First-principles data

When thallium tin sulfide (Tl2Sn2S3) (C2/c) is calculated with r2SCAN+rVV10, the average volume per atom is 27.3 A^3/atom.
We ran r2SCAN+U on yttrium copper iron oxide (YCuFeO4) (P2/m) and found that its average volume per atom is 12.3 A^3/atom.
We ran DFT-r2SCAN on VO(AsO4) (Cc) and found that its average volume per atom is 14.6 A^3/atom. Experimentally, VO(AsO4) (P21/c) has a volume of 11.92 Å³/atom (298 K, diffraction).
We ran r2SCAN+rVV10 on MgSb2S4 (C2/m) and found that its average volume per atom is 24.0 A^3/atom.
When MgB12H9 (C2/m) is calculated with DFT-r2SCAN, the average volume per atom is 9.2 A^3/atom.
When tungsten rhenium boride (WReB4) (P-6m2) is calculated with DFT-r2SCAN, the average volume per atom is 9.3 A^3/atom.
When nickel gallium aluminum sulfide (Ni2GaAlS5) (C2/m) is calculated with r2SCAN+rVV10, the average volume per atom is 16.6 A^3/atom.
We ran DFT-HSE06 on Na2HfS3 (C2/m) and found that its average volume per atom is 20.9 A^3/atom.